Computed values

Task: estimate the PBEsol result for stishovite (SiO2) (P42/mnm).
Answer: computed bandgap 5.17 eV
In the lab, it shows an optical gap of 8.75 eV (single crystal, 290 K, optical absorption threshold).